Computed values

## Sc4In2AlGa3N10 (space group Cm)
SevenNet-l3i5 (machine-learned potential) results
polycrystalline transverse sound velocity: 3.698 km s⁻¹
elastic Debye temperature θ_D: 553.4 K

## MgSSeTe2Zn3 (space group No. 6)
PET-OMat-S (machine-learned potential) results
polycrystalline transverse sound velocity: 2.171 km s⁻¹
elastic Debye temperature θ_D: 242.2 K

## Hf2TaNbN4 (space group P3m1), W substituting for Ta, 1 in 4
PET-MAD-S 1.6 (machine-learned potential) results
substitution energy E_sub: 2.4 eV

## Cs2NiO2(110) slab (space group No. 139), 9.2 Å film
PBE+U results
remark: doubtful: it includes the strain energy of another functional's geometry
surface energy σ: 0.2 J/m^2

## Al3Ga2In3N8 (space group No. 156), neutral antisite Al on the Ga sublattice (Al_Ga) (site 2 of 2), 48-atom cell
PBEsol results
computed largest energy gap near the Fermi level: 0.406 eV
computed ε(lowest unoccupied) − ε(highest occupied): 0.406 eV

## CuGaInO4 (space group No. 160)
r2SCAN results
largest local magnetic moment (spin contribution): 0.688 Bohr magnetons

## CaF4Mg(010) slab (space group No. 65), 14.3 Å film
HSE06@PBE results
electron affinity (EA): 2.1 eV

## Bi4INaO6 (space group No. 191)
RPBE results
hole effective mass (harmonic mean over directions): 1.430 m_0

## rhombohedral antimony triiodide (space group No. 148)
r2SCAN+rVV10 results
computed band gap: 2.2 eV
experiment: band gap 2.2 eV

## zinc-blende aluminum phosphide (space group No. 216)
LDA results
atomic volume: 20 Å³/atom

## MgO2Zn (space group No. 160), neutral Mg-site vacancy (V_Mg), 28-atom cell, from the pure elements
r2SCAN results
ΔE_f: 9.0 eV

## r-boron nitride, two-dimensional (2D) nanosheet, 4 layers
HSE06@PBE results
computed smallest valence-to-conduction band gap at the same k-point: 5.647 eV
experiment: BN (hexagonal (layered), P63/mmc): smallest direct gap 6.42 eV (film, 300 K, photocurrent excitation spectroscopy)

## O4Pb3Sn (space group No. 107)
r2SCAN+rVV10 results
computed band gap: 1.0 eV

## GdYPt2Bi2 (space group R3m), Zr substituting for Y, 1 in 4
PBEsol results
computed ε(lowest unoccupied) − ε(highest occupied): 0.000 eV

## LiInS2 (space group R3m)
PBEsol results
a-axis lattice constant: 3.758 Å
unit cell dimension c: 19.98 Å
calculated density: 3.789 g/cm³
mean nearest-neighbour (NN) spacing: 2.468 Å
smallest interatomic separation: 2.395 Å
experiment: LiInS2 (orthorhombic, Pna21): density 3.54 g/cm³

## beta-Ge3N4 (space group P63/m), (0001) surface, 4.7 Å film
PBE+D3 results
valence band maximum below the vacuum level: 6.1 eV

## CaGa(100) slab (space group No. 63), 7.9 Å film
PW91 results
remark: doubtful: it includes the strain energy of another functional's geometry
surface energy σ: 0.7 J/m^2

## SSeZn2(11-20) slab (space group No. 160), 7.8 Å film
PBE results
remark: doubtful: it includes the strain energy of another functional's geometry
surface energy σ: 0.3 J/m^2

## 1T-HfS2 (space group P-3m1), sheet, 4 layers
optB86b-vdW results
computed band gap: 1.1 eV
experiment: bulk HfS2 (1T layered, P-3m1): band gap 2.0 eV

## Ge2N2O(010) slab (space group No. 36), 8.8 Å film
HSE06@PBE results
computed band gap: 2.8 eV

## Sb4SeTe5(010) slab (space group No. 8), 8.5 Å film
PBE results
mean nearest-neighbour (NN) spacing: 2.769 Å
film thickness (nucleus to nucleus): 9.292 Å
smallest interatomic separation: 2.585 Å

## Co2HfSi2(100) slab (space group No. 139), 7.4 Å film
PBEsol results
near-Fermi-level density of states (DOS, window half-width ≈ 0.2 eV): 0.974 states/eV per atom

## HfPtSi2 (space group Pmn21), (100) surface, 8.2 Å film
PBE results
surface energy σ: 1.1 J/m^2

## Ge3P4 (space group No. 176)
PBE results
heat of formation: 0.2 eV per atom

## chalcopyrite silver gallium selenide (space group No. 122), S-on-Se substitution (S_Se), 1 in 16
PBE results
a-axis lattice constant: 6.035 Å
unit cell dimension c: 11.24 Å
mean dopant–neighbour distance over the 4 closest atoms: 2.458 Å
change in average atomic volume: -0.921 %

## ScCo2Si2 (space group I4/mmm), (100) surface, 5.6 Å film
PET-OMat-S (machine-learned potential) results
surface energy σ: 2.3 J/m^2

## HfSiV (space group No. 129)
r2SCAN results
computed band gap: 0.0 eV

## C3NNb4 (space group No. 187), W-on-Nb substitution (W_Nb) (next to 6 C), 8.33% W
PBE results
near-Fermi-level density of states (DOS, window half-width ≈ 0.4 eV): 0.606 states/eV per atom

## NbS4Te4W3 (space group No. 6)
PBE+D3(BJ) results
calculated density: 8.410 g/cm³
mean nearest-neighbour (NN) spacing: 2.529 Å
a-axis lattice constant: 5.822 Å
lattice constant b: 3.301 Å
unit cell dimension c: 13.18 Å
interaxial angle β in the conventional cell: 90.00 degrees

## wurtzite gallium antimonide(11-20) slab, 10.8 Å film
PBE results
valence band maximum below the vacuum level: 4.6 eV
experiment: GaSb (F-43m): ionisation energy 4.76 eV

## Si3Sn(11-20) slab (space group No. 156), 6.1 Å film, hydrogen-capped
r2SCAN results
valence band maximum below the vacuum level: 5.3 eV

## InSe (indium monoselenide) (space group No. 58), (010) surface plane, 22.1 Å film
PBE results
work function Φ: 4.2 eV
experiment: InSe (R3m): work function 4.5 eV ((001) face, XPS secondary-electron cutoff)